Simulation summary

Compound  Symmetry  Case  Method  Remark  Result  expt.
hexagonal LiO  P63/mmc  -  PBEsol  -  a-axis length 3.123 Å; c lattice constant 7.564 Å  a = 3.164, c = 7.724 Å (diffraction)
half-Heusler PdMgSb  -  Sb-site Sn (SnSb), 5% Sn doping  r2SCAN  -  a-axis length 6.294 Å; mean distance between the dopant and its 4 nearest neighbours 2.725 Å; ΔV/V (per-atom volumes) -0.044 %  -
InCuY4  #11  Y-site Sr (SrY) (12-fold site), 1 out of 16  r2SCAN  -  a-axis length 5.338 Å; cell parameter along the b axis 7.201 Å; c lattice constant 8.719 Å; mean distance between the dopant and its 12 nearest neighbours 3.520 Å; ΔV/V (per-atom volumes) 1.793 %  -
orthorhombic CuGeO3  #51  Ge-site Ru (RuGe), 12.5% Ru doping  r²SCAN+rVV10  not the ground state  a-axis length 8.173 Å; cell parameter along the b axis 2.945 Å; c lattice constant 4.842 Å; mean distance between the dopant and its 4 nearest neighbours 1.881 Å; ΔV/V (per-atom volumes) 0.051 %  -
SnZrTe4  #74  -  r2SCAN  -  a-axis length 7.981 Å; cell parameter along the b axis 8.311 Å; c lattice constant 12.15 Å  -
cubic InN  -  In-site Li (LiIn), 1 out of 27  r2SCAN  -  a-axis length 4.992 Å; mean distance between the dopant and its 4 nearest neighbours 2.181 Å; ΔV/V (per-atom volumes) -0.431 %  -
NiMgO3  #62  -  r2SCAN  -  a-axis length 5.105 Å; cell parameter along the b axis 7.071 Å; c lattice constant 4.858 Å; D_calc 4.962 g/cc; nearest-neighbor distance averaged over all atoms 1.903 Å; shortest nearest-neighbor distance 1.863 Å  -
BiInPt2Hf2  #122  -  r2SCAN  -  a-axis length 6.409 Å; c lattice constant 12.85 Å  -
Sc2S3  #70  S-site Bi (BiS) (site 1 of 2), 1 out of 24  r2SCAN  -  a-axis length 7.409 Å; cell parameter along the b axis 10.62 Å; c lattice constant 22.11 Å; mean distance between the dopant and its 4 nearest neighbours 2.973 Å; ΔV/V (per-atom volumes) 1.799 %  -
Hf4CN2  #119  N-site B (BN) (site 1 of 2), 1 out of 10  r2SCAN  -  a-axis length 4.559 Å; c lattice constant 9.176 Å; mean distance between the dopant and its 6 nearest neighbours 2.314 Å; ΔV/V (per-atom volumes) 1.192 %  -
Nb3TeCl7  #164  -  r²SCAN+D3(BJ)  -  a-axis length 6.893 Å; c lattice constant 12.66 Å; D_calc 4.173 g/cc; nearest-neighbor distance averaged over all atoms 2.499 Å; mean interlayer spacing ⟨d⟩ 6.329 Å  -
Hf4Mo3  C2/m  -  r2SCAN  -  a-axis length 8.039 Å; cell parameter along the b axis 4.606 Å; c lattice constant 7.600 Å; D_calc 12.63 g/cc; nearest-neighbor distance averaged over all atoms 2.811 Å; mean interatomic distance between hafnium and its 8 nearest neighbouring atoms 2.915 Å  -
alpha-TeO2  P41212  Mo substituting for Te, 12.5% Mo  HSE06  -  a-axis length 4.953 Å; c lattice constant 7.210 Å; mean distance between the dopant and its 4 nearest neighbours 1.974 Å; ΔV/V (per-atom volumes) -4.114 %  -
Ag3Sb  #59  -  r2SCAN  doubtful: the k-mesh, or the interpolation on it, may be too coarse  a-axis length 4.892 Å; cell parameter along the b axis 5.993 Å; c lattice constant 5.307 Å  a = 4.85, b = 5.99, c = 5.24 Å (diffraction, on the paper's own axes)
K2NiF4-type Ca2SiO4  #139  Ca-site W (WCa), 1 out of 10  r2SCAN  -  a-axis length 3.541 Å; c lattice constant 11.78 Å; mean distance between the dopant and its 9 nearest neighbours 2.510 Å; ΔV/V (per-atom volumes) -0.259 %  -
IrCs3O4  #139  -  r2SCAN  -  a-axis length 6.824 Å; c lattice constant 7.861 Å  -